formula, space group, case, theory, remark, result, expt.
Ag2 Al1 Te4 Zn1, Fmm2, -, HSE06 hybrid DFT, -, theoretical electronic band gap 0.00 eV, -
C1 N4 Ta3 Zr2, P3m1, -, HSE06 hybrid DFT, -, N(E) within ~0.2 eV of EF 0.403 states/eV per atom, -
Hf1 Mo5, Cmmm, -, PET-OMat-S (machine-learned potential), -, lowest q = 0 optical phonon frequency ν_opt (minus sign if imaginary) 147.6 cm⁻¹, -
Ba1 F1 Sc1 Si1, P4/nmm, -, PET-MAD-S 1.6 (machine-learned potential), -, compression modulus 46 GPa, -
Ru4FeAl3, P4/mmm, -0.75% uniaxial strain along [001], GGA-PBEsol, -, net magnetization 0.00 μB per atom, -
Co2 Pt1 Sc1, P4/mmm, spins up-down-up-down, GGA-PBEsol, -, N(E) within ~0.4 eV of EF 1.373 states/eV per atom; maximum local spin moment 0.947 μ_B; total energy relative to the calculation initialised with parallel magnetic moments 40.38 meV per Co atom, -
Ge1 S7 Sb4, P-3m1, "+1.5% biaxial strain in the (0001) plane, other dimensions held", r2SCAN0, -, theoretical Eg (direct) 1.635 eV, -
Nb10 Si7, P-31m, -, PET-OMat-S (machine-learned potential), -, G_VRH 101.7 GPa; Young's modulus E in the Hill approximation 257.0 GPa; stiffness matrix element C11 336.4 GPa; stiffness matrix element C12 116.3 GPa; stiffness matrix element C13 97.79 GPa; stiffness matrix element C33 338.1 GPa, -
Mg1 Sc2 Se6 Si1, R-3, -, HSE06 hybrid DFT, -, theoretical Eg (direct) 1.448 eV; G_VRH 27.34 GPa; Young's modulus E in the Hill approximation 70.06 GPa; stiffness matrix element C11 86.80 GPa; stiffness matrix element C12 30.88 GPa; stiffness matrix element C13 34.35 GPa, -
Co3 Ir3 Ta1 W1, Amm2, at 5 GPa, r2SCAN meta-GGA, -, N(E) within ~0.2 eV of EF 0.351 states/eV per atom; spin polarization near the Fermi level -10.35 %; maximum local spin moment 1.262 μ_B, -
WPt3S8, C2/m, -, r2SCAN+rVV10, -, volume 18.9 Å³ per atom, -
In1 Mn1 Pd6, I4mm, -, GGA-PBEsol, -, volume 15.0 Å³ per atom, -
Al1 As5 B2 Ga2, P1, -, DFT-LDA, doubtful: it includes the strain energy of another functional's geometry, ΔHf -0.09 eV atom⁻¹, -
Ta3Ru3AgAl, Pmm2, on the lattice of Mo3Ru3AgAl, r2SCAN meta-GGA, -, N(E) within ~0.2 eV of EF 0.657 states/eV per atom; G_VRH 99.28 GPa; Young's modulus E in the Hill approximation 266.4 GPa; Poisson's ratio from the Hill-averaged bulk and shear moduli 0.342; longitudinal sound velocity vl (polycrystalline) 5.493 km/s; transverse elastic wave velocity in the polycrystal 2.694 km/s, -
pyrite-type PbO2, Pa-3, +1% biaxial strain in the (001) plane, mBJ, doubtful: so small a gap may close between the k-points, theoretical electronic band gap 0.05 eV, "unstrained PbO2 (β, P42/mnm): optical gap = 1.7 eV"
La3Ag2NiGa2Sn, Ima2, -, GGA-PBEsol, -, ΔHf -0.51 eV atom⁻¹, -
As1 Cu1 N1 P1, I2_12_12_1, -, GGA-PBEsol, -, N(E) within ~0.2 eV of EF 0.054 states/eV per atom, -
Ni1 Rh1, I4_1/amd, -, MACE-MPA-0 (machine-learned potential), -, volume 12.7 Å³ per atom, -
Hf1 Mo3 N6 Ti2, P3m1, -, optB88-vdW, -, theoretical electronic band gap 0.00 eV, -
Al4 Gd1 In2 Y1, P4/mmm, -, HSE06 hybrid DFT, -, N(E) within ~0.2 eV of EF 0.328 states/eV per atom; spin polarization near the Fermi level -5.54 %; G_VRH 53.24 GPa; Young's modulus E in the Hill approximation 127.6 GPa; stiffness matrix element C11 140.3 GPa; stiffness matrix element C12 35.56 GPa, -
PuRh3, Pm-3m, +2% biaxial strain in the (110) plane, PET-OMat-S (machine-learned potential), -, E(ε) − E(0) 10.92 meV atom⁻¹; average in-plane stress (σxx + σyy)/2 (tensile > 0) 5.269 GPa, -
Cu1 Li1 P1 Rb1, P2_1/m, -, PET-OMat-S (machine-learned potential), -, ΔHf -0.42 eV atom⁻¹, -
Hf1 N3 Ta1 V1, P3m1, on the lattice of HfTaNbN3, r2SCAN meta-GGA, -, N(E) within ~0.2 eV of EF 0.613 states/eV per atom, -
TlAuCdS2, P2/c, -, DFT-LDA, -, lowest q = 0 optical phonon frequency ν_opt (minus sign if imaginary) 32.08 cm⁻¹, -
Hg4 S1 Se1 Te2, I-4, -, MACE-MPA-0 (machine-learned potential), without LO-TO splitting, highest-frequency Γ mode without LO–TO splitting 204 cm⁻¹, -
TiNi2Ga, P4/mmm, -, GGA-PBEsol, -, volume 12.6 Å³ per atom, TiNi2Ga (Fm-3m): volume = 12.71 Å³/atom (diffraction)
bixbyite In2O3, Ia-3, +1.5% biaxial strain in the (111) plane, GGA-PBEsol, -, E(ε) − E(0) 4.143 meV atom⁻¹; average in-plane stress (σxx + σyy)/2 (tensile > 0) 3.477 GPa, -
rutile MoO2, -, -, DFT-LDA, "doubtful: the run may have ended in a false, metastable or unconverged electronic or spin state", net magnetization 0.00 μB per atom, -
Ge5 In2 Sn3 Sr4 Zn6, Fmm2, -1.5% biaxial strain in the (001) plane, HSE06 hybrid DFT, -, volume 22.9 Å³ per atom, -
C12H4Cl4S4, P2_1/c, at 1 GPa, DD-RSH-CAM, -, theoretical electronic band gap 4.33 eV, -
Lu2ScAlO6, C2/m, -3% uniaxial strain along [010], r2SCAN meta-GGA, -, reciprocal of the direction-averaged inverse hole effective mass 1.171 m0; E(ε) − E(0) 8.610 meV atom⁻¹; uniaxial stress (tension positive) -8.418 GPa, -
Ca3 Hf1 O7 Ti1, I4mm, at 4 GPa, r2SCAN meta-GGA, -, me* 0.69 m0, -